{"compound": "Fe2Al", "space_group": "P-3m1", "method": "HSEsol", "magnetic moment per atom [μ_B/atom]": 1.73}
{"compound": "FeMnYSi2", "space_group": "I-4m2", "method": "MS0", "magnetic moment per atom [μ_B/atom]": 0.55}
{"compound": "Au5Mn", "space_group": "P-62m", "system": "at 9 GPa", "method": "PBEsol", "magnetic moment per atom [μ_B/atom]": 0.69}
{"compound": "Ga2MnS2Se2", "space_group": "P1", "method": "PBEsol", "magnetic moment per atom [μ_B/atom]": 0.71}
{"compound": "InTiY2N", "space_group": "P4/mmm", "method": "HSE12s", "magnetic moment per atom [μ_B/atom]": 0.40}
{"compound": "Cu2Sb-type manganese aluminum germanide", "space_group": "P4/nmm", "system": "at 20 GPa", "method": "HSE06", "magnetic moment per atom [μ_B/atom]": 0.84, "measured": "MnAlGe (Cu2Sb type, P4/nmm) at ambient pressure: saturation moment per atom = 0.567 μB"}
{"compound": "inverse Heusler AlCoTi2", "method": "r2SCAN+SOC", "remark": "doubtful", "magnetic moment per atom [μ_B/atom]": 0.50}
{"compound": "AlCoMn2", "space_group": "F-43m", "system": "+3% [110]/[001] shear strain", "method": "WC", "remark": "doubtful: the run may have ended in a false, metastable or unconverged electronic or spin state", "magnetic moment per atom [μ_B/atom]": 1.85, "measured": "unstrained AlCoMn2 (F-43m): saturation moment per atom = 0.4875 μB (polycrystal, 5 K, SQUID)"}
{"compound": "GaCo2LiO4", "space_group": "I-42m", "method": "BLYP", "remark": "not the ground state", "magnetic moment per atom [μ_B/atom]": 0.75}
{"compound": "MoNbSeTe3", "space_group": "P3m1", "system": "(0001) biaxial strain, ε = -1.5%", "method": "rMGGAC", "remark": "doubtful: the run may have ended in a false, metastable or unconverged electronic or spin state", "magnetic moment per atom [μ_B/atom]": 0.00}
{"compound": "Ag4PdRh", "space_group": "Pmmm", "method": "AM05", "magnetic moment per atom [μ_B/atom]": 0.10}
{"compound": "Rh3SmC", "space_group": "Pm-3m", "method": "mBEEF", "remark": "doubtful: the cell isn't fully relaxed", "magnetic moment per atom [μ_B/atom]": 1.03}
{"compound": "CoNi", "space_group": "Pm-3m", "method": "PBEsol", "magnetic moment per atom [μ_B/atom]": 1.18, "measured": "CoNi (alloy, Fm-3m): saturation moment per atom = 1.235 μB (magnetic induction)"}
{"compound": "MnSiO3", "space_group": "R-3", "method": "HISS", "magnetic moment per atom [μ_B/atom]": 0.00}
{"compound": "Ruddlesden-Popper Sr3Fe2O6", "space_group": "I4/mmm", "system": "+4.5% shear strain between [001] and [110]", "method": "HISS", "remark": "not the ground state", "magnetic moment per atom [μ_B/atom]": 0.91}
{"compound": "SnCr2MgO6", "space_group": "R3", "system": "same cell size and shape as MnCr2SnO6", "method": "r²SCAN", "magnetic moment per atom [μ_B/atom]": 0.60}